RaAu (space group Pm-3m) by DFT-r2SCAN → clean-limit coherence length (r2SCAN) 722 nm, r2SCAN London penetration depth λ$_{L}$ in the clean limit 46 nm, λ × mean-squared phonon energy 19 meV², ω$_{log}$ (r2SCAN) 5.1 meV
hafnium(IV) silicate (space group I4$_{1}$/amd, no. 141), temperature: 300 by Boltzmann equation in PET-MAD, on a structure that the potential relaxed and DFT didn't → wave-like tunneling fraction of κ$_{L}$ at 300 K from the Boltzmann transport equation with a machine learning potential 1.87 %, 4-phonon scattering normalised by total scattering for heat-transporting modes at 300 K (phonon Boltzmann equation, MLFF) 3.3 %, phonon mean free path at 50% cumulative lattice thermal conductivity at 300 K (BTE, machine-learning potential) 87.6 nm, phonon thermal conductivity along a at 300 K from the BTE with MLIP force constants 18.76 W m⁻¹ K⁻¹, bb component of the lattice thermal conductivity tensor at 300 K (BTE with MLIP force constants) 18.76 W m⁻¹ K⁻¹, c-axis phonon thermal conductivity κ$_{ph}$ at T = 300 K (Boltzmann transport equation, MLFF) 26.93 W m⁻¹ K⁻¹ [measured: thermal conductivity = 11 W/(m K) (polycrystal, 295 K), thermal conductivity = 13.3 W/(m K) (polycrystal, 97.6% dense, 303 K, laser flash and hot disk)]
MgNb2O6 (space group Pbcn), (011) surface by DFT-r2SCAN (remark: perhaps lowered by a distortion) → surface energy per unit area 1.11 J/m²
Li2B4O7 (space group I41cd) by DFT-r2SCAN → bulk modulus B 41 GPa
Au$_{3}$TaTe$_{4}$ (space group P$\bar{4}$3m, no. 215), temperature: 900, carriers: electrons, doping: 19 by DFT-r2SCAN → n-type power factor anisotropy at 900 K (AMSET, best-axis peak over worst-axis value at the same doping) 1.0, peak n-type ZT at 900 K with an assumed lattice thermal conductivity 1.04, deformation potential constant E$_{1}$ for electrons 0.9 eV, ion-clamped dielectric constant passed to AMSET 9.6
AlC$_{4}$Hf$_{12}$Mg$_{3}$N$_{12}$ (space group Im$\bar{3}$m, no. 229) by DFT-r2SCAN → E$_{form}$ -1.61 eV/atom
S$_{2}$Sc$_{2}$Te (space group Immm, no. 71) by r2SCAN+rVV10 → density ρ 3.77 g/cm³, energy above the convex hull of competing phases 25 meV per atom, energy of cohesion 5.35 eV/atom
HfOZr (space group P31m, no. 157) by phonons alone in r2SCAN, at 300 K → electron MFP at 300 K from r²SCAN 7.8 nm
Zn2Pt2HfO8 (space group Pnnm) by DFT-r2SCAN → E$_{form}$ -1.63 eV/atom
B$_{2}$Cu$_{2}$Pt$_{4}$S$_{10}$Si (space group P222$_{1}$, no. 17) by DFT-HSE06 → theoretical smallest valence-to-conduction band separation at the same k-point 1.76 eV
Cu$_{3}$S$_{2}$Se (space group Cmc2$_{1}$, no. 36) by DFT-r2SCAN → rms group velocity of electrons at the Fermi energy 4.36 10⁵ m/s, intraband plasma frequency for a-axis polarisation 4.45 eV, unscreened plasma frequency along b 4.36 eV, ω$_{p}$,c 4.77 eV
NbO$_{4}$SrTa (space group Pmc2$_{1}$, no. 26) by DFT-HSE06 → theoretical E$_{gap}$ 1.82 eV
HfLa$_{2}$N$_{2}$O$_{2}$ (space group Pbam, no. 55) by DFT-r2SCAN → density ρ 8.10 g/cm³, energy above the convex hull of competing phases 102 meV per atom, energy of cohesion 6.82 eV/atom
BiBr$_{6}$La (space group P$\bar{6}$, no. 174) by DFT-r2SCAN → net magnetic moment μ 0.00 μ_B/atom
AsPt$_{4}$Te$_{2}$ (space group R3m, no. 160) by r2SCAN+D4 → density ρ 12.57 g/cm³, energy above the convex hull of competing phases 60 meV per atom, D(E$_{F}$) 0.41 per eV per atom
AgBiTeSe (space group R3m) by DFT-PBEsol → modulus of rigidity 22 GPa, Young's modulus 59 GPa
nickel(II) antimonate (space group P4$_{2}$/mnm, no. 136) by r2SCAN+U → atomic volume 11.2 Å³/atom
FeSe2 (space group Pa-3), temperature: 300 by Boltzmann equation in r2SCAN → Tr(κ$_{L}$)/3 (r2SCAN, T = 300 K) 19.6 W m⁻¹ K⁻¹, κ$_{lat}$ along the lowest-conductivity axis (T = 300 K, BTE, r²SCAN) 19.60 W m⁻¹ K⁻¹, ratio of maximum to minimum directional lattice thermal conductivity at 300 K from the Boltzmann transport equation with the r2SCAN functional 1.00, mean ratio of phonon line width to phonon frequency at 300 K (DFT-BTE, r2SCAN) 0.20 %, off-diagonal fraction κ$_{OD}$/κ$_{L}$ at 300 K (BTE, r2SCAN) 2.00 % [measured: FeSe2 (Pnnm): thermal conductivity = 7.96 W/(m K) (polycrystal, 99.7% dense, 300 K, less the electrons' part, laser flash)]
Al$_{2}$SbTe (space group P$\bar{3}$m1, no. 164) by r2SCAN+rVV10 → bulk modulus B 32 GPa
SbSn$_{2}$Te$_{2}$ (space group R3m, no. 160) by DFT-r2SCAN → modulus of rigidity 20 GPa, Young's modulus 49 GPa
Cu$_{2}$H (space group P$\bar{3}$m1, no. 164) by r2SCAN+rVV10 → atomic volume 8.4 Å³/atom
F$_{36}$Hf$_{5}$Lu$_{2}$Zn$_{5}$ (space group P$\bar{1}$, no. 2) by PBE0 → E$_{form}$ -3.53 eV/atom
B$_{4}$CoMn$_{3}$ (space group Imm2, no. 44) by DFT-r2SCAN → net magnetic moment μ 0.92 μ_B/atom
CoSn3F3 (space group Pm-3m) by r2SCAN+rVV10 → density ρ 6.58 g/cm³, energy above the convex hull of competing phases 20 meV per atom, energy of cohesion 4.10 eV/atom